Computed values

Within PBEsol, NbMo3N4 (space group P2/m) (-1% uniaxial strain along [001]) is found to have a volume of 9.9 Å³/atom.
As measured, unstrained TiN (Fm-3m) has a volume of 9.51 Å³/atom (diffraction). Within PET-MAD-S 1.6 (machine-learned potential), rock-salt TiN (space group Fm-3m) (+2% biaxial strain in the (110) plane) is found to have a volume of 9.8 Å³/atom.
Within SevenNet-0 (machine-learned potential), Co1 Pd1 (space group R-3m, rhombohedral) (under 6 GPa) is found to have a volume of 13.0 Å³/atom.
LaLuF6 (space group P2/m) was studied in SCAN, where its volume equals 15.3 Å³/atom.
Experiment gives PbS (Fm-3m) a smallest direct gap of 0.41 eV (rocksalt, 300 K). Within PBE, galena (PbS) (space group Fm-3m) is found to have a calculated smallest direct gap of 0.503 eV.
B4 Hg3 Ni3 O12 (space group R3, rhombohedral) was studied in PBE+U, where its lattice constant a equals 8.524 Å and its lattice constant c equals 13.13 Å.
As measured, Ca1 F2 (Fm-3m) has a formation enthalpy of -290.3 kcal/mol. Within PBE+D3(BJ), Ca1 F2 (space group Pmc21, orthorhombic) is found to have a formation energy of -4.07 eV/atom.
beta-Si3N4 (uniaxially strained by -1.6% along [0001]) was studied in GFN1-xTB (tight binding), where its hole mass (harmonic mean over directions) equals 1.744 m_e, its energy relative to the unstrained cell equals 3.016 meV/atom and its uniaxial stress, positive in tension equals -5.355 GPa.
I1 Na1 Si1 Sr2 (space group P4mm, tetragonal) (uniaxially strained by -1% along [001]) was studied in PBEsol, where its volume equals 41.6 Å³/atom.
Within mBJ, Ge1 Na2 O3 (space group Cmc21, orthorhombic) (under 15 GPa) (remark: doubtful) is found to have a hole mass (harmonic mean over directions) of 4.445 m_e.
Mo1 Ta1 (space group R-3m, rhombohedral) was studied in PBEsol, where its volume equals 16.3 Å³/atom.
Within AM05, B2 NbRu is found to have a density of states within about 0.2 eV of the Fermi level of 1.519 states/eV per atom and a mean Fermi velocity of 3.319 10⁵ m/s.
Within PBEsol, In3NSb2 (space group P3m1) is found to have a volume of 27.5 Å³/atom.
Measurements on Nb (Im-3m) find a volume of 17.98 Å³/atom (diffraction). Within PBE, fcc Nb is found to have a volume of 18.7 Å³/atom.
Within PBEsol, Ag1 Cs1 O1 (space group I4/mmm, tetragonal) (starting from the I4/mmm structure) is found to have a formation energy of -0.82 eV/atom.
Within PBE, As1 Bi1 Hg1 Sn1 (space group R3m, rhombohedral) (using the HgGeAsBi cell parameters) is found to have a density of states within about 0.2 eV of the Fermi level of 0.455 states/eV per atom and a mean Fermi velocity of 4.573 10⁵ m/s.